DFT results

According to DFT (PBE), L12 MnPt3(111) surface (Pm-3m, no. 221) (6.8-Å-thick slab) has a DOS within ~0.2 eV of E_F of 1.078 states/eV per atom, a spin polarisation in the vicinity of the Fermi level of -6.01 % and a maximum atom-resolved spin moment of 4.059 μ_B. At the DFT (PBE) level, trigonal InGaNAs (P3m1, no. 156) shows a length of lattice vector a of 3.709 Å and a cell parameter along the c axis of 6.624 Å. At the DFT (PBEsol) level, the point defect C_N (next to 6 Ti) in trigonal HfTi2N3 (P-3m1, no. 164) (1 out of 12) shows a substitution energy of 1.66 eV. At the PBE+D3(BJ) level, a sheet of IrBr3 (C2/m) (2 layers) shows a calculated E_g (direct) of 1.583 eV. At the SevenNet-0 (machine-learned potential) level, rock-salt ScN shows a volume per atom of 11.5 Å³/atom. Experimentally, ScN (Fm-3m) has a volume of 10.94 Å³/atom (diffraction). At the vdW-DF-C09 level, the point defect Ta_W in hexagonal NbWSe2Te2 (P-6m2, no. 187) (1 out of 4) (remark: doubtful: it includes the strain energy of another functional's geometry) shows a substitution energy of -0.74 eV. At the HSEsol level, the (11-20) surface of HgZnSeTe (R3m) (4.3 Å film) shows a calculated electronic band gap of 2.38 eV. According to HSE06@PBE, C substituting for N (site 2 of 2) in β-Ge3N4 (P63/m) (1 in 16) (remark: doubtful) has a calculated widest band gap in the vicinity of the Fermi level of 2.045 eV. At the DFT (PBE) level, trigonal Ge3Si3N8 (P31c, no. 159) shows a calculated widest band gap in the vicinity of the Fermi level of 3.368 eV and a calculated energy gap between occupied and unoccupied states of 3.368 eV. According to HSEsol, the (010) surface of GeSiO4 (Cmmm) (6.2 Å film) has a calculated electronic band gap of 3.97 eV. At the SevenNet-l3i5 (machine-learned potential) level, HT-LiCoO2(11-20) surface (5.6-Å-thick slab) shows an E_surf of 1.32 J/m^2. According to MACE-MPA-0 (machine-learned potential), orthorhombic In4GaSb5(100) surface (Imm2, no. 44) (4.6-Å-thick slab) has an E_surf of 0.33 J/m^2. At the hybrid DFT (HSE06) level, an ultrathin sheet of r-BN (4L) shows a calculated electronic band gap of 5.36 eV. When BN (R3m) is measured, the optical gap is 6.15 eV (film, 1 layer, 4 K, deep-UV reflectance contrast). According to PW91, the (010) surface of RuPdGe2 (Pmn21) (5.8 Å film) has a workfunction of 4.81 eV. According to DFT (r2SCAN), GaAl5As6 (Pmm2) has a volume per atom of 22.9 Å³/atom. According to DFT (PBE), cubic La4Al3FeO12 (Im-3m, no. 229) has a density of 6.617 g/cm3, a ⟨d_NN⟩ of 2.059 Å, a length of lattice vector a of 7.628 Å, a mean separation ⟨d⟩ between aluminum and its 6 closest neighbors of 1.902 Å and a mean separation ⟨d⟩ between iron and its 6 closest neighbors of 1.923 Å. According to DFT-LDA, the neutral point defect V_Zn (site 1 of 6) in monoclinic Zn6S2Se3Te (Pm, no. 6) (supercell size: 24 atoms, reference: pure elements) (remark: doubtful: it includes the strain energy of another functional's geometry) has a formation energy E_f of 2.78 eV. At the DFT (PBEsol) level, rutile TiO2 (P4_2/mnm, no. 136) shows a calculated electronic band gap of 1.86 eV. Experiment gives it a band gap of 3.0 eV (rutile, bulk). At the rSCAN level, the point defect Ge_B (site 1 of 4) in monoclinic AlGaB4N6 (Pm, no. 6) (1 out of 8) shows a net μ_spin per cell of 0.996 μ_B and a maximum atom-resolved spin moment of 0.058 μ_B. At the DFT (PBEsol) level, the (100) surface of RbAuS (Cmcm) (13.2 Å film) shows a calculated E_g (direct) of 1.853 eV. According to PBE+D3(BJ), the (11-20) surface of Ga3PAsSb (P3m1) (8.1 Å film) (remark: doubtful: it includes the strain energy of another functional's geometry) has an E_surf of 0.74 J/m^2. At the PET-OMAD-S+D3(BJ) (machine-learned potential) level, P substituting for Se in HfSe2 (P-3m1) (under -0.75% of biaxial strain in the (0001) plane, 1 in 18) shows a substitution energy of 1.77 eV. According to PBE+D3(BJ), an ultrathin sheet of trigonal ZrPI (P3m1, no. 156) (2L) (remark: doubtful) has a conduction band minimum below the vacuum level of 5.86 eV. According to DFT (PBE), the point defect Bi_Mo in monoclinic WMoSe4 (C2/m, no. 12) (1 out of 4) (remark: doubtful: it includes the strain energy of another functional's geometry) has a substitution energy of 5.29 eV.